{"formula": "wurtzite CdTe", "case": "+3% biaxial strain in the (11-20) plane", "measured": "unstrained CdTe (F-43m): volume 34.01 Å³/atom (diffraction)", "xc": "SevenNet-l3i5 (machine-learned potential)", "atomic volume [Å³/atom]": 37.5}
{"formula": "Ga2InPdLa", "sg": "F222", "xc": "r2SCAN+D3(BJ)", "atomic volume [Å³/atom]": 20.7}
{"formula": "NaAgCdGeSe4", "sg": "I-4", "xc": "PET-MAD-S 1.6 (machine-learned potential)", "atomic volume [Å³/atom]": 27.3}
{"formula": "InZn2PN4", "sg": "I-4", "xc": "AM05", "atomic volume [Å³/atom]": 11.6}
{"formula": "AlAgPd2", "sg": "P4/mmm", "xc": "HSE06", "atomic volume [Å³/atom]": 15.2}
{"formula": "Ac2NSeI", "sg": "C2/m", "xc": "r2SCAN+D3(BJ)", "atomic volume [Å³/atom]": 31.4}
{"formula": "Ti2MoAu", "sg": "Fm-3m", "xc": "HSE06", "atomic volume [Å³/atom]": 15.9}
{"formula": "PbSe2", "sg": "I4/mcm", "xc": "PBEsol", "atomic volume [Å³/atom]": 26.2}
{"formula": "GeSn3Te3Se", "sg": "Amm2", "xc": "HSE06", "atomic volume [Å³/atom]": 30.4}
{"formula": "Co2GdSi2", "sg": "I4/mmm", "xc": "PET-OMat-S (machine-learned potential)", "atomic volume [Å³/atom]": 14.9}
{"formula": "InCuNiHf", "sg": "F-43m", "xc": "HSEsol", "atomic volume [Å³/atom]": 15.2}
{"formula": "Zn3Pt2Sc", "sg": "Cmmm", "xc": "HSE06", "atomic volume [Å³/atom]": 16.3}
{"formula": "Zn3Mg3S4Te2", "sg": "P3m1", "xc": "MACE-MPA-0 (machine-learned potential)", "atomic volume [Å³/atom]": 25.1}
{"formula": "Co3TaTi4", "sg": "P4/mmm", "case": "+1.6% uniaxial strain along [110]", "xc": "r2SCAN+rVV10", "atomic volume [Å³/atom]": 14.0}
{"formula": "ScPt2Sn", "sg": "P4/mmm", "measured": "ScPt2Sn (Fm-3m): volume 17.28 Å³/atom (diffraction)", "xc": "OFR2", "atomic volume [Å³/atom]": 17.6}
{"formula": "La2Sc3In2N7", "sg": "R3m", "xc": "PBEsol", "atomic volume [Å³/atom]": 13.3}
{"formula": "YRuO3", "sg": "Pnma", "case": "+0.8% biaxial strain in the (010) plane", "xc": "PBEsol", "atomic volume [Å³/atom]": 11.3}
{"formula": "La3YSb4", "sg": "Cmmm", "xc": "r2SCAN", "atomic volume [Å³/atom]": 34.0}
{"formula": "CaO2", "sg": "C2/c", "xc": "WC", "atomic volume [Å³/atom]": 12.2}
{"formula": "CdSiP2", "sg": "I-42d", "xc": "SCAN+rVV10", "atomic volume [Å³/atom]": 20.9}
{"formula": "V2HfWS8", "sg": "Pmm2", "xc": "HSE06+D3(BJ)", "atomic volume [Å³/atom]": 17.6}
{"formula": "Zn3Se2Te", "sg": "Imm2", "xc": "r2SCAN", "atomic volume [Å³/atom]": 24.6}
{"formula": "ZnGePAs", "sg": "R3m", "xc": "PBEsol", "atomic volume [Å³/atom]": 21.1}
{"formula": "ZrGeS2Se2", "sg": "P-3m1", "xc": "LDA", "atomic volume [Å³/atom]": 21.1}